Si₂O₃Cl₂ (C2, no. 5)
functional: r2SCAN+rVV10
mean atomic volume: 20.0 Å^3/atom
experimental value: Si2O3Cl2 (R-3): volume = 20.34 Å³/atom (291 K, diffraction)

CoVB₂O₆ (R3̄, no. 148)
functional: r2SCAN
mass density: 4.28 g/cc
energy relative to competing phases: 40 meV atom⁻¹
cohesion energy: 6.17 eV per atom

Ba3WO6 (P21/c)
functional: r2SCAN
mass density: 6.77 g/cc
energy relative to competing phases: 27 meV atom⁻¹
cohesion energy: 6.03 eV per atom

Al₃BeLiSi₃₃C₃₆ (Cm, no. 8)
functional: r2SCAN
energy relative to competing phases: 37 meV atom⁻¹
cohesion energy: 6.26 eV per atom